Calculated properties

Compound & Symmetry & System & lab value & Method & Remark & Result \\
\hline
NaCl-type stannous sulfide & - & - & volume 24.39 Å³/atom (diffraction) & PBE & - & atomic volume 25.0 Å^3/atom \\
Ta3AlC2 MAX phase & - & - & volume 13.32 Å³/atom (293 K, diffraction) & PET-OMAD-S (machine-learned potential) & - & atomic volume 13.1 Å^3/atom \\
ScGaO3 & R3c & - & - & PBEsol & doubtful & hole effective mass (harmonic mean over directions) 1.985 m0 \\
YFe3 & R-3m & - & a = 5.133, c = 24.6 Å (PuNi3 type) & PBEsol & - & unit-cell edge length a 4.981 Å; cell parameter along the c axis 23.82 Å; theoretical density 7.487 g/cm3; average distance from each atom to its closest neighbor 2.524 Å; distance from yttrium to the closest atom in its first coordination shell 2.876 Å; distance from yttrium to the furthest atom in its first coordination sphere 3.381 Å \\
gallium mononitride & - & P = 12 GPa & GaN (P63mc) at ambient pressure: highest zone-centre phonon 692 cm⁻¹ (300 K, inelastic x-ray scattering) & PBEsol & without LO-TO splitting & highest optical phonon frequency at Γ 729 1/cm \\
CuNiAs2O7 & P2_1 & - & - & PBE+U & - & largest on-site spin moment 1.800 Bohr magnetons \\
Cu2SiO4 & I4_1/amd & biaxially strained by +2.4% in the (001) plane & - & LDA & - & calculated E_gap 0.00 eV \\
TiGe & F-43m & - & - & HSE06 & - & calculated E_gap 0.71 eV \\
KScPb2O6 & Amm2 & - & - & WC & doubtful & average DOS within approximately ±0.2 eV of the Fermi level 0.065 states/eV per atom \\
PbAl2TiO6 & I-42m & - & - & mBJ & doubtful & effective mass of electrons 1.97 m0 \\
TiTaGe2Si2 & F222 & uniaxial [100] strain of -0.75% & - & r²SCAN & - & distance from silicon to the furthest atom in its first coordination sphere 3.322 Å; mean transverse strain ε_trans 0.116 % \\
ZrFe4As2 & P4_2/mnm & - & - & PBE & - & largest on-site spin moment 1.760 Bohr magnetons \\
LaFeAl2O6 & P4/mmm & - & - & r²SCAN & doubtful & average DOS within approximately ±0.2 eV of the Fermi level 0.113 states/eV per atom; spin polarization near the Fermi level -98.70 % \\
TaNb2P3 & P-6m2 & - & - & PET-OMat-S (machine-learned potential) & - & shear modulus (VRH average) 118.7 GPa; polycrystalline Young's modulus (Hill) 294.6 GPa; elastic constant C11 273.7 GPa; elastic constant C12 122.0 GPa; elastic constant C13 129.0 GPa; elastic constant C33 439.1 GPa \\
La2Ni5Cu5 & Amm2 & - & - & PET-OMat-S (machine-learned potential) & - & atomic volume 14.9 Å^3/atom \\
cubic perovskite LaNiO3 & - & - & - & WC & - & average DOS within approximately ±0.2 eV of the Fermi level 0.251 states/eV per atom \\